Simulation summary

| Formula | Symmetry | System | Functional | Result | lab value |
|---|---|---|---|---|---|
| Y3RuZn2 | P4/mmm | - | r²SCAN | ρ 6.384 g/cm³; average nearest-neighbor distance 3.011 angstrom; cell parameter a 3.496 angstrom; lattice parameter c 10.61 angstrom; mean first-shell distance at the Y site 3.160 angstrom | - |
| Cd4HgS3Te2 | R3m | [11-20], [1-100] shear strain component = +6.75% | Stillinger-Weber (force field) | total energy per atom referenced to zero strain 10.26 meV per atom; shear stress 1.750 GPa | - |
| SnGeSi3 | R3m | - | HSE | calculated energy gap 0.3 eV | - |
| BaCaBiSbO6 | R3 | - | GGA-PBEsol | incompressibility 123 GPa | - |
| CdTiO3 | Cmc21 | - | MACE-MPA-0 (machine-learned potential) | atomic volume 12 Å³ per atom | CdTiO3 (Pna21): volume = 11.03 Å³/atom (diffraction) |
| InGaS2Te | Cc | - | GGA-PBEsol | static εr 12 | - |
| SrSbBiO6 | P312 | -1.5% [11-20] uniaxial strain | r²SCAN | calculated direct band gap 2.536 eV | - |
| Cu3TaSe2Te2 | Cmm2 | - | r²SCAN | heat of formation -0.5 eV/atom | - |
| Ca2LaSc | P4mm | - | PET-OMat-S (machine-learned potential) | Voigt–Reuss–Hill shear modulus 12.21 GPa; Hill Young's modulus EH 31.03 GPa; elastic constant C11 42.67 GPa; elastic constant C12 6.40 GPa; elastic constant C13 19.23 GPa; elastic constant C33 28.38 GPa | - |
| NbMnFeSn | F-43m | - | optPBE-vdW | atomic volume 15 Å³ per atom | - |
| Sr2ScSbO6 | I4/m | - | r²SCAN | me* 0.60 m₀ | - |
| GaBNAs | P-6m2 | - | OFR2 | hole effective mass mh* harmonically averaged over directions 0.204 m₀ | - |